Computed values

Formula, Symmetry, System, Theory, Remark, Result, measured
ordered GaSe0.5S0.5, -, "free-standing 2D crystal, biaxially strained in plane by +1.5%", HSE06@PBE, -, theoretical smallest direct gap 2.946 eV, -
rhombohedral gadolinium aluminate, R-3c, +2% strain applied along the [1-100] axis, rigid-ion Morse (force field), "doubtful: the cells may differ in a second way, such as a distortion that only some of them made, so their differences needn't come from the stated change", volume 10.8 Å³/atom, "unstrained GdAlO3 (Pnma): volume 10.38 Å³/atom (295 K, diffraction)"
SnSi4Ge5, I-4m2, -, GFN1-xTB (tight binding), -, theoretical band gap 0.28 eV, -
trigonal PbHgSSe, P3m1, -, PBE, -, theoretical smallest direct gap 0.512 eV, -
MoSeTe, -, "sheet, +1.5% uniaxial strain in its plane, at right angles to a shortest lattice vector", Stillinger-Weber (force field), without LO-TO splitting, top optical phonon 379 cm-1, -
Ga5N2P3, Imm2, -, MACE-MPA-0 (machine-learned potential), -, lowest optical phonon at the zone centre (negative if imaginary) 76.77 cm⁻¹, -
Ge2SnTiO6, Fm-3m, at 3 GPa, r²SCAN+SOC, -, volume 12.0 Å³/atom, -
orthorhombic MnFeNi2, Pmmm, -2.4% (001) biaxial strain, MEAM (force field), -, volume 11.3 Å³/atom, -
CaCu5-type YNi5, -, -, AM05, -, energy of formation -0.31 eV/atom, "formation enthalpy -204.6 kJ/mol (298 K, experimental value quoted from Pasturel et al.)"
trigonal ordered Hg0.5Zn0.5Se, P3m1, +0.5% (0001) biaxial strain, r2SCAN, -, strain normal to the (0001) plane -0.373 %, -
CuPt-ordered GaAs0.5Sb0.5, R3m, -, SCAN, -, volume 25.6 Å³/atom, -
tetragonal ordered ZnHf0.5Zr0.5O3, P4/mmm, -, MACE-MPA-0 (machine-learned potential), without LO-TO splitting, top optical phonon 776 cm-1, -
hexagonal ordered Ta0.5Nb0.5N, P-6, -, PET-MAD-S 1.6 (machine-learned potential), -, energy of formation -1.31 eV/atom, -
tetrataenite (NiFe), -, "(001)-plane biaxial strain: +1%, cell clamped out of plane", PBE, without LO-TO splitting, top optical phonon 280 cm-1, -
2H-tin disulfide, -, -, PBE+D3(BJ), -, volume 22.6 Å³/atom, -
triclinic Na2H6SeSO10, P1, -, r2SCAN, -, static permittivity 4.9, -